Simulation summary

compound; space group; system; functional; remark; calculated least direct gap [eV]; measured
Rb2CuVS4; Fddd; r2SCAN+rVV10 optimized structure; an optimally tuned hybrid with spin-orbit coupling; -; 3.15; -
SbSeI; Pnma; -; B3LYP; it relaxed far from the starting structure; 2.59; -
Ba5In4Te4S7; Imm2; -; PBEsol; -; 1.21; band gap 2.13 eV (optical absorption edge)
CrCl3; C2/m; -; r²SCANh; -; 3.67; optical gap 3.1 eV (monoclinic layered, optical transmission)